| Compound | Symmetry | Case | Method | Remark | Result | lab value |
|---|---|---|---|---|---|---|
| GaAlMg2S5 | C2/m | - | r2SCAN+D3(BJ) | - | hole effective mass (harmonic mean over directions) 0.859 m0; formation energy referenced to the P-3m1 phases of Mg2Ga2S5 and Mg2Al2S5 0.325 meV/atom | - |
| AlZn4Au5 | P4/mmm | - | DFT (r2SCAN) | - | volume per atom 15.7 Å3/atom | - |
| Zr3Co2In3 | P31m | neutral N interstitial, 24-atom cell, from the pure elements | MACE-MPA-0 (machine-learned potential) | - | E_form -1.87 eV | - |
| Au7AgIn2Sn2 | C2/m | Sb substituting for Sn, 1 in 4 | AM05 | doubtful | electronic density of states near the Fermi level (within about 0.4 eV) 0.347 states/eV per atom | - |
| SnRuSc2 (110) | P4/mmm | 9.1 Å film | HSE03 | - | work function 3.96 eV | - |
| AgBa2B2O6 | C2/m | neutral Ag vacancy (VAg), 66-atom cell, from the pure elements | DFT (r2SCAN) | - | E_form 1.02 eV | - |
| PbSr3Sb2O | I4mm | - | DFT (PBEsol) | - | volume per atom 28.9 Å3/atom | - |
| PtCaSiGe2 (100) | I4mm | 17.4 Å film | DFT (r2SCAN) | - | surface energy 0.80 J m-2 | - |
| RuInO4 | - | (001) film, about 8 Å thick (on the ordered crystal's own axes), with S for the outermost O | DFT (PBEsol) | - | work function 5.75 eV | - |
| ordered W0.75Mo0.25Ge0.25Si1.75 | Imm2 | neutral W vacancy (VW) (next to 2 Ge and 8 Si), 36-atom cell, from the pure elements | WC | doubtful: it includes the strain energy of another functional's geometry | E_form 2.80 eV | - |
| B1 uranium arsenide | - | - | DFT (PBEsol) | - | a-axis lattice constant 5.685 angstrom; D_calc 11.31 g/cm³; average nearest-neighbor distance 2.842 angstrom; closest atom–atom distance 2.842 angstrom | a = 5.779 Å (300 K), density = 10.81 g/cm³ (NaCl type) |
| ordered Hf0.5Zr0.5TiAs | I4mm | - | r2SCAN+SOC | - | electronic density of states near the Fermi level (within about 0.2 eV) 0.457 states/eV per atom | - |
| Ca3SeTe2 | P-3m1 | - | DFT (PBEsol) | - | electron band mass 0.34 m0 | - |
| AgSb | P2_1/m | - | r2SCAN-L | - | electronic density of states near the Fermi level (within about 0.4 eV) 0.449 states/eV per atom | - |
| Ag3Cu5Ti | Imm2 | - | hybrid DFT (HSE06) | doubtful: it includes the strain energy of another functional's geometry | enthalpy of formation 0.15 eV atom⁻¹ | - |
| Mo4TaS10 | Cm | 2D form, 1 layer | r2SCAN+SOC | - | electronic density of states near the Fermi level (within about 0.2 eV) 0.200 states/eV per atom | - |
| trirutile zinc tantalate | - | Ge replacing Zn (GeZn), 1 in 4 | DFT (PBEsol) | - | substitution energy E_sub 1.37 eV | - |
| CsPbIrH6 | P3m1 | neutral Cs vacancy, 72-atom cell | r2SCAN+rVV10 | - | total spin magnetic moment of the cell 1 μ_B; largest single-site spin moment (m_max) 0.097 μ_B | - |
| pentavanadium octasulfide (V5S8) | C2/m | Ag replacing vanadium (Ag_V) (site 3 of 3), 1 in 10 | DFT (PBEsol) | doubtful | spin polarisation in the vicinity of the Fermi level 13.87 %; total spin magnetic moment of the cell 0.709 μ_B; largest single-site spin moment (m_max) 0.977 μ_B | - |
| MoVNb2 (110) | F-43m | 8.9 Å film | HSEsol | doubtful: it includes the strain energy of another functional's geometry | surface energy 2.65 J m-2 | - |
| ordered TiPtS0.5Se3.5 | P3m1 | Cl replacing Se (ClSe) (site 6 of 7), 1 in 21 | rVV10 | - | substitution energy E_sub -1.04 eV | - |
| ordered PbCdS1.5Te0.5 (010) | Cm | 6.1 Å film | HSEsol+SOC | doubtful: the cells may differ in a second way, such as a distortion that only some of them made, so their differences needn't come from the stated change | calculated bandgap 2.13 eV | - |
| AuInSn | P42/mmc | - | DFT (PBEsol) | - | bulk modulus K 74 GPa | - |
| Mo2Ti3WC6 (100) | C2/m | 9.2 Å film | DFT (r2SCAN) | - | surface energy 3.12 J m-2 | - |
| IrRhAl4 | C2/m | (010) surface, 7.1 Å film | DFT (r2SCAN) | - | work function 4.53 eV | - |
| Au2Nb (001) | Cmcm | 7.2 Å film | hybrid DFT (HSE06) | - | electronic density of states near the Fermi level (within about 0.2 eV) 0.520 states/eV per atom | - |
| In2Zn3Ge3N8 | Pm | O replacing N (ON) (site 2 of 8), 1 in 16 | hybrid DFT (HSE06) | doubtful: it includes the strain energy of another functional's geometry | substitution energy E_sub -0.74 eV | - |
| AlB2-type tantalum diboride | - | Al replacing Ta (AlTa), 25% Al | vdW-DF2 | - | electronic density of states near the Fermi level (within about 0.4 eV) 0.296 states/eV per atom | - |
| ordered In0.25Al0.75P0.25Sb0.75 | Pm | - | DFT (PBEsol) | - | volume per atom 28.1 Å3/atom | - |
| Ga6NiLa2 (110) | Fm-3m | 6.2 Å film | DFT (LDA) | - | work function 4.04 eV | - |
| ordered Ni5SiSe1.5S0.5 | Amm2 | - | SG4 | - | calculated bandgap 0.00 eV | - |
| Cu2SnSeTe2 | Cmc21 | - | DFT (r2SCAN) | - | 589 nm reflectivity 31.83 %; refractive index n (λ = 589 nm) 2.832; k (589 nm) 1.390; refractive index n (λ = 193 nm) 2.004; k (193 nm) 2.076 | - |